Crystal & Space group & Case & Functional & Remark & Result & expt. \\
\hline
WMoO6 & P4mm, #99 & - & DFT-LDA & doubtful: it includes the strain energy of another functional's geometry & ΔH_f -2.34 eV/atom & - \\
SnGeSi2O8 & Imm2, #44 & (010) in-plane biaxial strain of -1% & DFT-LDA & - & calculated smallest valence-to-conduction band gap at the same k-point 2.900 eV & - \\
tantalum disulfide & - & 2D sheet, biaxially strained in plane by +2% & GGA-PBE & - & E_vac − E_F 5.98 eV & - \\
NbFeSb & F-43m & - & WC & - & Poisson's ratio (Hill) 0.296; longitudinal sound velocity v_l (polycrystalline) 5.829 km s⁻¹; isotropic aggregate V_S 3.135 km s⁻¹; Debye temperature from elastic constants 404.4 K & Debye temperature = 375 K (polycrystal, calorimetric, C/T vs T² fit below 11 K) \\
Sn2GeAs4 & P21/m, #11 & - & r²SCAN & - & mean As-site bond distance (CN = 3) 2.593 angstrom & - \\
Ga7N2P5 & R3m, #160 & - & DFT-LDA & - & ΔH_f -0.36 eV/atom & - \\
YAl4N5 & I4/m, #87 & - & GGA-PBEsol & doubtful: it includes the strain energy of another functional's geometry & ΔH_f -1.24 eV/atom & - \\
gallium antimonide & P4/mmm, #123 & at the lattice parameters of AlSb & GGA-PBE & without LO-TO splitting & highest Γ-point phonon frequency 113 1/cm & GaSb (F-43m): highest zone-centre phonon = 226 cm⁻¹ (by Raman scattering, on a bulk sample) \\